Calculated properties

| compound | space group | case | theory | remark | result | observed |
|---|---|---|---|---|---|---|
| gadolinium monoxide | R3m | - | GGA-PBEsol | - | lattice parameter a 3.753 Å; lattice parameter c 9.218 Å; theoretical density 7.678 g/cc; nearest-neighbor distance averaged over all atoms 2.296 Å | - |
| BiFeO2S | P4mm | +3% uniaxial strain along [110] | GGA-PBE | - | lattice parameter a 3.867 Å; lattice parameter c 5.605 Å; theoretical density 6.520 g/cc; nearest-neighbor distance averaged over all atoms 2.142 Å; shortest center-to-vertex distance in the Bi coordination polyhedron 2.375 Å; maximum first-shell Bi–neighbour separation r_max 2.375 Å | - |
| CsAuBr2Cl | Cm | biaxially strained by +1% in the (100) plane | GGA-PBEsol | - | V/N 32.2 Å³ per atom | - |
| lutetium tantalate | P-4m2 | under 3 GPa pressure | LDA | - | V/N 10.6 Å³ per atom | LuTaO4 (P2/c) at ambient pressure: volume = 11.92 Å³/atom (diffraction) |
| HfIn | Pm-3m | - | GGA-PBE | - | V/N 22.0 Å³ per atom | - |
| NbPtS4 | P2/m | - | PBE+D3(BJ) | - | V/N 18.9 Å³ per atom | - |
| Sc3Ga5BAl3N12 | P31m | biaxially strained by -1% in the (10-10) plane | PBE0 | - | calculated E_g^dir 4.243 eV | - |
| MgCd2ZnS4 | Pm | biaxially strained by -1.2% in the (001) plane | PET-OMat-S (machine-learned potential) | - | strain energy 1.797 meV/atom; average in-plane normal stress (+ tensile, − compressive) -1.024 GPa | - |
| GaHg | P213 | +1% uniaxial strain along [001] | PET-OMAD-S (machine-learned potential) | - | V/N 21.1 Å³ per atom | - |
| BaVCr2O7 | Pmmn | - | PBE+U | - | V/N 15.5 Å³ per atom | - |
| PtNiGeSi | Pmn21 | uniaxial strain ε = -1.5% along [010] | PET-OMat-S (machine-learned potential) | - | strain energy 0.849 meV/atom; uniaxial normal stress (compression negative) -1.179 GPa | - |
| VFe3N | Pm-3m | - | GGA-PBEsol | doubtful: it includes the strain energy of another functional's geometry | heat of formation -0.13 eV/atom | - |